[HSE06 hybrid DFT] CaNa2GeO4 (No. 121): theoretical VBM–CBM gap = 4.8 eV
[r2SCAN+U] VAsO4 (Cmmm): theoretical VBM–CBM gap = 1.2 eV
[r2SCAN+U] Fe2Be6O9 (No. 8): theoretical VBM–CBM gap = 3.0 eV
[HSE06 hybrid DFT] cubic ReK2Cl6: theoretical VBM–CBM gap = 2.7 eV
[HSE06 hybrid DFT] La3SbO3F3 (R-3m): theoretical VBM–CBM gap = 1.9 eV
[r2SCAN meta-GGA] Nb4Al4Si2C9 (P-3m1): theoretical VBM–CBM gap = 0.0 eV
[evGW0] CdSO4 (P6222): theoretical VBM–CBM gap = 6.7 eV
[r2SCAN+rVV10] Ni4SiSe (I4/mmm): theoretical VBM–CBM gap = 0.0 eV
[GW (G0W0 from r2SCAN)] monoclinic NaSbS2 (C2/c), start: r²SCAN: theoretical VBM–CBM gap = 1.8 eV; vs measured: band gap 1.73 eV (monoclinic, powder, 300 K, UV-Vis diffuse reflectance)
[r2SCANh] MgLi4SeO6 (No. 5): theoretical VBM–CBM gap = 4.5 eV
[DFT (PBE)] MnHfSi (No. 189): theoretical VBM–CBM gap = 0.0 eV
[HSE06 hybrid DFT] YAgNa2Cl6 (No. 148): theoretical VBM–CBM gap = 5.2 eV
[HSE06+D3] BiSBr (No. 62): theoretical VBM–CBM gap = 2.6 eV; vs measured: optical gap 1.96 eV (optical absorption)
[HSE06 hybrid DFT] PtRaI6 (No. 148): theoretical VBM–CBM gap = 1.5 eV
[HSE06 hybrid DFT] MnTiH4 (No. 166): theoretical VBM–CBM gap = 0.0 eV
[r2SCAN+rVV10] Sc2SeS2 (No. 71): theoretical VBM–CBM gap = 1.5 eV
[HSE06 hybrid DFT] AlZn2CuPo4 (No. 121): theoretical VBM–CBM gap = 0.6 eV
[r2SCAN+rVV10] RbScC2O6 (No. 166): theoretical VBM–CBM gap = 3.6 eV
[HSE06 hybrid DFT] KSi3AsSe5 (No. 1): theoretical VBM–CBM gap = 2.4 eV
[HSE06 hybrid DFT] Pb3C2O6F2 (No. 5): theoretical VBM–CBM gap = 5.2 eV
[r2SCAN meta-GGA] YTl (P4/mmm), no spin: theoretical VBM–CBM gap = 0.0 eV
[HSE06 hybrid DFT] BiScCl6 (P-6): theoretical VBM–CBM gap = 3.8 eV
[HSE06 hybrid DFT] AlCuSr2O4 (No. 123): theoretical VBM–CBM gap = 3.0 eV
[r2SCAN+rVV10] Cs2KCdCl5 (Ima2): theoretical VBM–CBM gap = 3.7 eV